[HSE06 hybrid DFT] Cs2SiSb2 [Ibam]: calculated bandgap = 1.22 eV
[r2SCAN meta-GGA] V3O7 (trivanadium heptaoxide) [#139] (remark: the magnetic order is undecided): magnetic moment per atom = 0.10 μB per atom
[r2SCAN+rVV10] AuRuF7 [#12]: magnetic moment per atom = 0.00 μB per atom
[r2SCAN meta-GGA] Zr4Ti3TaMn12Ni4 [#146]: bulk modulus B = 103 GPa
[r2SCAN+rVV10] NbMn2 [Fd-3m]: average volume per atom = 14.0 A^3/atom
[r2SCAN+U+rVV10] Sn2VO6 [#31]: average volume per atom = 11.3 A^3/atom
[r2SCAN meta-GGA] MgNH (magnesium imide) [#129], no spin: average volume per atom = 11.3 A^3/atom [experiment: MgNH (P6/m): volume 11.87 Å³/atom (300 K, diffraction)]
[r2SCAN+U] NiMn2WO6 [#146]: bulk modulus B = 156 GPa
[r2SCAN meta-GGA] Y2Re2O7 [#227]: average volume per atom = 12.2 A^3/atom
[r2SCAN+U] Ba2MnTaO6 [#139]: ΔHf = -3.08 eV atom⁻¹
[r2SCAN+rVV10] ZnBe2S3 [Cc]: ΔHf = -1.13 eV atom⁻¹
[HSE06 hybrid DFT] BaLa2Re4O12 [#6]: calculated bandgap = 2.34 eV
[r2SCAN+DMFT at 600 K, paramagnetic] MnFeN2 [#122], double counting: following, bands: r2scan, kelvin: 600: DMFT spectral gap in the paramagnetic state = 0.0 eV
[r2SCAN meta-GGA] Be2Al6O11 [#2]: bulk modulus B = 223 GPa
[r2SCAN meta-GGA] Ba3Cr2S7 [P21/m] (remark: the magnetic order is undecided): max. atomic moment = 1.82 Bohr magnetons, μ0M = 0.14 T, min(E_non-FM) − EFM = -2 meV per magnetic atom
[r2SCAN meta-GGA] orthorhombic perovskite YGaO3: magnetic moment per atom = 0.00 μB per atom